DFT results

Task: estimate the DFT-PBEsol result for a neutral Ca-on-Al antisite defect in CaAlF₆ (No. 225) (32-atom cell, from the pure elements).
Answer: E_f 6.61 eV

Task: estimate the DFT-r2SCAN result for a neutral Ni-on-Rh antisite defect in TiRh₂Ni (No. 123) (32-atom cell, from the pure elements).
Answer: E_f 0.38 eV

Q: What does DFT-r2SCAN give for the (101) surface of LaTeSe2O (P4/nmm) (7.9 Å film)?
A: The CBM depth below vacuum is 4.01 eV.

Task: estimate the DFT-PBEsol result for a neutral Ti-site vacancy in TiIr₄Zn₂Ga (No. 123) (32-atom cell).
Answer: DOS near E_F (about ±0.4 eV) 0.392 states/eV per atom

Q: What does EAM (force field) give for Pd₄Pt₂CoAl₂ (No. 8) (remark: doubtful: it relaxed to a cell whose proportions differ from the given one's by over 8%)?
A: The Debye temperature (elastic) is 306.2 K.

Q: What does PBEsol+D3(BJ) give for Ca-site Cu in Ca₃PBr₃ (No. 221) (16.7% Cu)?
A: The total magnetization of the cell is 0.964 μB and the maximum spin magnetic moment on a single atom is 0.296 μB.

Task: estimate the WC result for I substituting for Br in rock-salt RbBr (Fm-3m) (1 in 16) (remark: doubtful: it includes the strain energy of another functional's geometry).
Answer: ΔE_sub 0.49 eV

Task: estimate the DFT-r2SCAN result for a RaAgSF(1 0 0) slab (No. 129) (6.4 Å film).
Answer: IP 3.77 eV

Q: What does PET-OMat-S+D3(BJ) (machine-learned potential) give for ZrSnS₂Se₂ (No. 31)?
A: The compression modulus is 35 GPa.

Task: estimate the MVS result for SnTi₂Se₆ (No. 162).
Answer: DOS near E_F (about ±0.4 eV) 0.208 states/eV per atom

Task: estimate the DFT-PBEsol result for oP10-CrB₄.
Answer: average volume per atom 7.2 Å3/atom
Experimentally, CrB4 (Immm) has a volume of 7.48 Å³/atom (293 K, diffraction).

Q: What does DFT-r2SCAN give for a EuIrSn₂(0 0 1) slab (No. 63) (11.2 Å film)?
A: The theoretical E_gap is 0.00 eV.

Task: estimate the DFT-r2SCAN result for Sc substituting for Ti (next to 4 Co, 4 Mo and 6 Ti) in Ti4MoCo3 (P4/mmm) (1 in 16).
Answer: ΔE_sub 0.68 eV

Q: What does DFT-r2SCAN give for a La₄SnSe₃(1 0 0) slab (No. 139) (15.4 Å film)?
A: The DOS near E_F (about ±0.2 eV) is 0.462 states/eV per atom.

Task: estimate the DFT-r2SCAN result for a Rb₂CuTaS₄(1 0 0) slab (No. 70) (4.1 Å film).
Answer: average nearest-neighbor distance 2.503 angstrom, separation of the film's two opposite outermost atomic planes 3.839 angstrom and minimum atomic pair distance r_min 2.112 angstrom

Q: What does DFT-HSE06 give for a (10-11) thin film of SrO (about 15 Å thick, with S for the outermost O)?
A: The theoretical E_gap is 2.13 eV.

Task: estimate the HISS+SOC result for a Pb₂SnSeTe₂(11-20) slab (No. 156) (4.4 Å film) (remark: doubtful: it includes the strain energy of another functional's geometry).
Answer: specific surface energy 0.14 J m-2

Task: estimate the DFT-PBEsol result for PdMoP₂ (No. 194).
Answer: DOS near E_F (about ±0.4 eV) 0.340 states/eV per atom

Q: What does TM give for a CaNiSiGe₂(1 0 0) slab (No. 107) (4.2 Å film)?
A: The work function φ is 4.16 eV.

Q: What does DFT-r2SCAN give for Ta-site Sc in Ta₂VRh (No. 131) (1 in 16)?
A: The DOS near E_F (about ±0.4 eV) is 0.756 states/eV per atom.

Task: estimate the rMS-RPBEl result for a Ti₅CN₄(1 1 0) slab (No. 139) (8.4 Å film) (remark: doubtful: it includes the strain energy of another functional's geometry).
Answer: specific surface energy 1.31 J m-2

Task: estimate the DFT-r2SCAN result for a neutral Zn vacancy (site 2 of 3) in Sr4Zn3Si (Pmm2) (32-atom cell).
Answer: DOS near E_F (about ±0.4 eV) 0.739 states/eV per atom

Task: estimate the SevenNet-0 (machine-learned potential) result for Ba₄MnCuSi₆ (No. 42) (remark: not the ground state).
Answer: polycrystalline shear modulus in the Voigt-Reuss-Hill approximation 20.19 GPa, VRH Young's modulus 52.70 GPa, ω_max(Γ) of the simulation cell 320.6 cm-1, formation energy referenced to the Fmmm phases of Ba₂CuSi₃ and Ba₂MnSi₃ 3.460 meV atom⁻¹, VRH Poisson's ratio 0.305 and polycrystalline longitudinal sound velocity 4.009 km s⁻¹

Q: What does DFT-PBEsol give for an ordered MgZr₀.₅Ti₀.₅(1 1 0) slab (No. 99) (4.2 Å film)?
A: The specific surface energy is 1.27 J m-2.